DFT results

TiBr₂, vanadium atom occupying a Ti lattice site in a sheet, 12.5% V-doped | DFT-PBEsol | computed HOMO-LUMO energy gap ΔEHL 0.000 eV
ordered Si₀.₅Ge₀.₂₅Sn₀.₂₅ (space group R3m) | r2SCAN+SOC | computed HOMO-LUMO energy gap ΔEHL 0.043 eV
SnGe₆ (space group P1̄), neutral vacancy on the Ge sublattice (V_Ge) (site 4 of 6), cell size N_atoms = 28 | DFT-HSE06 | computed HOMO-LUMO energy gap ΔEHL 0.000 eV
ordered NbAs₀.₃₇₅P₀.₆₂₅ (space group Amm2), neutral vacancy on the Nb sublattice (V_Nb) (site 6 of 6), cell size N_atoms = 32 | DFT (LDA) | computed HOMO-LUMO energy gap ΔEHL 0.000 eV
NaCaIrH6 (space group F-43m), neutral Ir vacancy, 72-atom cell | DFT-HSE06 | computed HOMO-LUMO energy gap ΔEHL 0.000 eV
Ca₃Ag₈ (space group Im3̄m), Au atom occupying an Ag lattice site (Au_Ag) (6-fold site), 1 out of 32 | DFT-HSE06 | computed HOMO-LUMO energy gap ΔEHL 0.000 eV
La₅Y₃Sb₈ (space group R3̄m), neutral Y-on-La antisite defect (Y_La) (site 1 of 3), cell size N_atoms = 32 | DFT-HSE06 | computed HOMO-LUMO energy gap ΔEHL 0.000 eV
Tl₂MnSnTe₄ (space group I4̄2m) | DFT-PBEsol (remark: not the ground state) | computed HOMO-LUMO energy gap ΔEHL 0.000 eV
Y₃Sc₅N₈ (space group Pm), neutral Y-on-Sc antisite defect (Y_Sc) (site 3 of 5), cell size N_atoms = 32 | DFT-PBEsol | computed HOMO-LUMO energy gap ΔEHL 0.000 eV
Ba₃SnO (space group Imma) | DFT-HSE06 | computed HOMO-LUMO energy gap ΔEHL 0.035 eV
Cd₅Hg₂Se₇ (space group P1), neutral Hg-on-Se antisite defect (Hg_Se) (site 5 of 7), cell size N_atoms = 28 | SCAN0 | computed HOMO-LUMO energy gap ΔEHL 0.954 eV
Cd₂HgS₃ (space group P3m1), In atom occupying a Cd lattice site (In_Cd) (site 2 of 2), 25% In-doped | WC | computed HOMO-LUMO energy gap ΔEHL 0.000 eV
Ba₂LaTaO₆ (space group R3̄), Bi atom occupying a Ba lattice site (Bi_Ba), 1 out of 6 | DD-r2SCANH | computed HOMO-LUMO energy gap ΔEHL 2.517 eV | total spin moment ms of the cell 1 Bohr magnetons | maximum local spin moment 0.452 Bohr magnetons
ilmenite-type ZnTiO₃, Re atom occupying a Zn lattice site (Re_Zn), 1 out of 8 | LC-ωPBE | computed HOMO-LUMO energy gap ΔEHL 0.000 eV | total spin moment ms of the cell 1 Bohr magnetons | maximum local spin moment 2.083 Bohr magnetons
Cu₃Nb₂O₈ (space group P1̄) | DFT-HSE06 (remark: not the ground state) | computed HOMO-LUMO energy gap ΔEHL 2.859 eV | maximum local spin moment 0.740 Bohr magnetons [expt.: ordered moment 0.89 μB (for Cu, the larger of two copper sites' moments, at 1.6 K, by neutron diffraction, on a powder)]
LaHS₂ (space group P2₁/m), neutral vacancy on the S sublattice (V_S) (next to 4 La), cell size N_atoms = 32 | ωB97X | computed HOMO-LUMO energy gap ΔEHL 4.547 eV | total spin moment ms of the cell 0.000 Bohr magnetons | maximum local spin moment 0.025 Bohr magnetons
HgPo (space group P3₁21), Ga atom occupying a Hg lattice site (Ga_Hg), 1 out of 12 | SCAN | computed HOMO-LUMO energy gap ΔEHL 0.000 eV
MgV₂ZrO₆ (space group R3), neutral vacancy on the O sublattice (v_O) (site 2 of 2), cell size N_atoms = 40 | HSEsol | computed HOMO-LUMO energy gap ΔEHL 0.960 eV | total spin moment ms of the cell 16 Bohr magnetons | maximum local spin moment 1.734 Bohr magnetons
SrSe₂ (space group C2/c), neutral Sr interstitial (Srᵢ), cell size N_atoms = 24 | DFT-HSE06 | computed HOMO-LUMO energy gap ΔEHL 0.000 eV
YSc₄Ir₅ (space group P4/mmm), neutral Y-on-Sc antisite defect (Y_Sc) (8-fold site), cell size N_atoms = 40 | MS0 | computed HOMO-LUMO energy gap ΔEHL 0.000 eV
Y₂GeO₅ (space group C2/c), Zn atom occupying a Ge lattice site (Zn_Ge), 1 out of 4 | DD-RSH-CAM | computed HOMO-LUMO energy gap ΔEHL 3.890 eV | total spin moment ms of the cell 2 Bohr magnetons | maximum local spin moment 0.749 Bohr magnetons
hexagonal WSi₂ (space group P6₂22), Co atom occupying a Si lattice site (Co_Si), 1 out of 18 | r2SCAN+rVV10 | computed HOMO-LUMO energy gap ΔEHL 0.000 eV
In₆GaPAs₆ (space group Imm2), neutral Ga-on-As antisite defect (Ga_As) (site 4 of 6), cell size N_atoms = 28 | DFT (LDA) | computed HOMO-LUMO energy gap ΔEHL 0.000 eV
La₂OS₂ (space group Ibam), As atom occupying an O lattice site (As_O), 1 out of 6 | DFT (LDA) | computed HOMO-LUMO energy gap ΔEHL 0.000 eV
RuI3, sheet | DFT-HSE06 | computed HOMO-LUMO energy gap ΔEHL 1.046 eV | maximum local spin moment 0.847 Bohr magnetons
HfSn3S2Se6 (space group Pm), As substituting for S (next to 1 Hf and 2 Sn), 1 in 4 | optPBE-vdW | computed HOMO-LUMO energy gap ΔEHL 0.000 eV
6H-SiC (space group P63mc), F substituting for C (site 1 of 3), 1 in 24 | DFT-r2SCAN | computed HOMO-LUMO energy gap ΔEHL 0.000 eV
CuCo₂As₂O₈ (space group P1̄), Ge atom occupying an As lattice site (Ge_As), 1 out of 8 | HSEsol | computed HOMO-LUMO energy gap ΔEHL 0.997 eV | total spin moment ms of the cell 29 Bohr magnetons | maximum local spin moment 3.068 Bohr magnetons
SrV₂P₄O₁₄ (space group P1̄) | HISS | computed HOMO-LUMO energy gap ΔEHL 4.613 eV | maximum local spin moment 1.658 Bohr magnetons
Ga₄Al₂N₃P₃ (space group P2), Si atom occupying a P lattice site (Si_P) (next to 4 Ga), 1 out of 6 | DFT-HSE06 | computed HOMO-LUMO energy gap ΔEHL 0.000 eV
SiWO₅ (space group C2/c), Ga atom occupying a Si lattice site (Ga_Si), 1 out of 4 | HISS | computed HOMO-LUMO energy gap ΔEHL 4.306 eV | total spin moment ms of the cell 1 Bohr magnetons | maximum local spin moment 0.875 Bohr magnetons
cubic HfV₂O₇ (space group Pa3̄), Ge atom occupying an O lattice site (Ge_O) (next to 2 V), 1 out of 28 | DD-r2SCANH | computed HOMO-LUMO energy gap ΔEHL 2.384 eV | total spin moment ms of the cell 2 Bohr magnetons